TaOI2 in C2/m by DFT-HSE06 → theoretical smallest direct band-gap energy E_g,dir 1.86 eV, theoretical E_g (with SOC) 1.62 eV
orthorhombic Hf2TiTa5Au2 in Pmma by DFT-PBEsol → bulk modulus K 173 GPa
AgAuTe4 in P2/c by r²SCAN+rVV10 → atomic volume 28.4 Å3/atom; vs experiment: volume 27.81 Å³/atom (diffraction)
(10-10) trigonal AgAu2 surface in P-3m1 by DFT-r2SCAN → surface formation energy 1.01 J/m2
TaCo3 in P63/mmc by DFT-r2SCAN → largest local moment 0.90 Bohr magnetons, J_s 0.45 T, spin polarization ratio at the Fermi energy (absolute value) 93 %, energy advantage of parallel spin alignment over the best alternative arrangement 7 meV per magnetic atom
Cs4Ga4TeSe7 in P1 by DFT-HSE06 → theoretical VBM–CBM gap 3.23 eV
tetragonal ZnBe3Te4 in I-42m by DFT-r2SCAN → optical dielectric constant calculated with r2SCAN 7.15
triclinic CsLi10MgGeSb3S16 in P-1 by r²SCAN+rVV10 → bulk modulus K 28 GPa